DFT results

Q: What does MACE-MPA-0 (machine-learned potential) give for RbNa2AgO2 [Pnnm] (remark: without LO-TO splitting)?
A: The highest zone-center phonon is 526 cm-1.

Q: What does HISS give for Mg3Zr2 [R-3m] (+3% biaxial strain in the (0001) plane) (remark: without LO-TO splitting)?
A: The highest zone-center phonon is 243 cm-1.

Task: estimate the DFT-r2SCAN result for LaMo2Si2C [P4/mmm] (ε = +2.4% along [110], all other strain components zero) (remark: without LO-TO splitting).
Answer: highest zone-center phonon 473 cm-1

Task: estimate the DFT-r2SCAN result for Nb3IrPd2 [P4/mmm] (remark: without LO-TO splitting).
Answer: highest zone-center phonon 226 cm-1

Q: What does DFT-PBEsol give for SrCuTeF [P4/nmm] (ε = +2.4% along [100], all other strain components zero) (remark: without LO-TO splitting)?
A: The highest zone-center phonon is 263 cm-1.

Task: estimate the DFT-HSE06 result for Na2Ba2BiSb [P-4m2] (remark: without LO-TO splitting).
Answer: highest zone-center phonon 147 cm-1

Task: estimate the DFT-r2SCAN result for K2ThCu2S4 [C2/m] ((100) in-plane biaxial strain of +1.5%, no out-of-plane cell relaxation) (remark: without LO-TO splitting).
Answer: highest zone-center phonon 307 cm-1

Task: estimate the SevenNet-0 (machine-learned potential) result for paramontroseite vanadium dioxide (-1.2% biaxial strain parallel to (010)) (remark: doubtful: it relaxed to a cell whose proportions differ from the given one's by over 8%; without LO-TO splitting).
Answer: highest zone-center phonon 726 cm-1
Measurements on unstrained VO2 (low-temperature phase, P21/c) find a highest zone-centre phonon of 710 cm⁻¹ (infrared-active, E perpendicular to a_m, infrared spectroscopy).

Task: estimate the HISS result for La6Al2O [Fm-3m] (ε = +1.5% along [110], all other strain components zero) (remark: without LO-TO splitting).
Answer: highest zone-center phonon 305 cm-1

Task: estimate the r²SCAN+D3(BJ) result for W2Ti2S7Se [P3m1] (-1.5% biaxial strain parallel to (0001)) (remark: without LO-TO splitting).
Answer: highest zone-center phonon 440 cm-1

Q: What does HSE06+D3 give for Y2CBr2 [R-3m] (sheared by +3.6% between the [11-20] and [0001] axes) (remark: without LO-TO splitting)?
A: The highest zone-center phonon is 523 cm-1.

Task: estimate the rVV10 result for V2TiWS8 [Pmm2] (remark: without LO-TO splitting).
Answer: highest zone-center phonon 398 cm-1

Task: estimate the rev-vdW-DF2 result for Mg2In2Se5 [P-3m1] (remark: without LO-TO splitting).
Answer: highest zone-center phonon 288 cm-1

Q: What does DFT-PBEsol give for Mg2CdZnO4 [R3m] (remark: without LO-TO splitting)?
A: The highest zone-center phonon is 587 cm-1.

Q: What does DFT-PBEsol give for MgB2C2 [Pnnm] (remark: without LO-TO splitting)?
A: The highest zone-center phonon is 1156 cm-1.

Task: estimate the rVV10+U result for CaFeO3 (calcium ferrate(IV)) [Pm-3m] (fixed BaFeO3 cell) (remark: without LO-TO splitting).
Answer: highest zone-center phonon 434 cm-1

Task: estimate the DFT-r2SCAN result for Ca4NSbTe [Cmcm] (remark: without LO-TO splitting).
Answer: highest zone-center phonon 459 cm-1

Task: estimate the PET-OMat-S+D3(BJ) (machine-learned potential) result for SnH4 (stannane) [C2/c] (pressure: 3 GPa) (remark: without LO-TO splitting).
Answer: highest zone-center phonon 1907 cm-1

Q: What does DFT-PBEsol give for WMn2Si [Fm-3m] (remark: without LO-TO splitting)?
A: The highest zone-center phonon is 343 cm-1.

Task: estimate the PET-OMat-S (machine-learned potential) result for Ti8Fe2ZnCd [I4/mmm] (ε = +1.5% along [001], all other strain components zero) (remark: without LO-TO splitting).
Answer: highest zone-center phonon 325 cm-1

Q: What does Stillinger-Weber (force field) give for Cd4HgTe5 [R3m] (sheared by +1.5% between the [11-20] and [0001] axes) (remark: without LO-TO splitting)?
A: The highest zone-center phonon is 203 cm-1.

Task: estimate the SevenNet-l3i5 (machine-learned potential) result for ScSbNi2O6 [R3] (remark: not the ground state; without LO-TO splitting).
Answer: highest zone-center phonon 666 cm-1
Experiment gives it a highest zone-centre phonon of 723 cm⁻¹ (polycrystal, unpolarised Raman).

Q: What does DFT-r2SCAN give for Mg2SeTe [R3m] (remark: without LO-TO splitting)?
A: The highest zone-center phonon is 303 cm-1.

Task: estimate the PET-MAD-S 1.6+D3(BJ) (machine-learned potential) result for beta-mercury sulfide (uniaxial strain ε = +1% along [001]) (remark: without LO-TO splitting).
Answer: highest zone-center phonon 161 cm-1
Experimentally, HgS (F-43m) has a highest zone-centre phonon of 177 cm⁻¹ (film, optical spectra).

Task: estimate the SevenNet-l3i5 (machine-learned potential) result for NiCuAl [Amm2] (on the lattice of NiCuGa) (remark: without LO-TO splitting).
Answer: highest zone-center phonon 389 cm-1

Task: estimate the DFT-PBEsol result for Fr4Na4Te3Se [I4mm] (remark: without LO-TO splitting).
Answer: highest zone-center phonon 184 cm-1

Q: What does DFT-PBEsol give for Y2FeZnC [P4/mmm] (uniaxial strain ε = +3.6% along [110]) (remark: without LO-TO splitting)?
A: The highest zone-center phonon is 759 cm-1.

Q: What does DFT-HSE06 give for Zr2Pt2AlSb [I-42d] (remark: without LO-TO splitting)?
A: The highest zone-center phonon is 312 cm-1.

Q: What does MACE-MPA-0 (machine-learned potential) give for Y2SeH4 [R-3m] (remark: without LO-TO splitting)?
A: The highest zone-center phonon is 1145 cm-1.

Task: estimate the EAM (force field) result for WPt2Cu [P4/mmm] (-1.5% biaxial strain parallel to (100)) (remark: without LO-TO splitting).
Answer: highest zone-center phonon 204 cm-1

Q: What does DFT-r2SCAN give for YCs2BiSeS3 [Pm] (remark: without LO-TO splitting)?
A: The highest zone-center phonon is 249 cm-1.

Task: estimate the PET-OMat-S (machine-learned potential) result for LuSc3GaN5 [R3m] (remark: without LO-TO splitting).
Answer: highest zone-center phonon 638 cm-1